Simulation summary

S1 Se1 W1, neutral V_S center in a sheet, 36-atom supercell; GGA-PBEsol (remark: doubtful); VBM depth below vacuum: 5.70 eV
2H-gallium monosulfide, two-dimensional structure, 1-layer-thick film; revPBE+D3(BJ); VBM depth below vacuum: 6.22 eV [measured: GaS (P63/mmc): ionisation energy = 6.5 eV (ultraviolet photoemission in ultrahigh vacuum)]
Se4 Te2 W3, two-dimensional structure; GGA-PBEsol; VBM depth below vacuum: 4.92 eV
lonsdaleite (C) (P63/mmc), (10-10) surface, 4.3 Å film, hydrogen-capped; HSEsol; VBM depth below vacuum: 4.27 eV
In3GaTe4 (I-42m), (100) surface, 16.4 Å film; r²SCAN; VBM depth below vacuum: 4.58 eV
1T-stannic selenide, two-dimensional structure, 2-layer stack; PBE+D3(BJ); VBM depth below vacuum: 5.93 eV
indium gallium nitride In3GaN4 (R3m), (11-20)-oriented surface, 3.4 Å thin film; GGA-PBEsol; VBM depth below vacuum: 5.56 eV
hafnium tungsten oxide HfWO4 (P2_1/c), (001)-oriented surface, 5.1 Å thin film; LDA; VBM depth below vacuum: 4.77 eV
Bi1 Cu1 O1 Te1(100) surface (P4/nmm), 4.0 Å thin film; r²SCAN; VBM depth below vacuum: 3.74 eV
diantimony triselenide (Pnma), two-dimensional structure, 2-layer stack; PBE+D3(BJ); VBM depth below vacuum: 4.96 eV [measured: Sb2Se3 (orthorhombic, Pbnm setting, Pnma): ionisation energy = 5.13 eV ((100) face, XPS valence band edge and secondary electron cut-off)]
rubidium gold bromide RbAuBr3 (C2/m), (010)-oriented surface, 11.2 Å thin film; HSE06@PBE; VBM depth below vacuum: 6.93 eV
α-gallium sesquioxide(0001) surface, 9.0 Å thin film; LDA; VBM depth below vacuum: 7.25 eV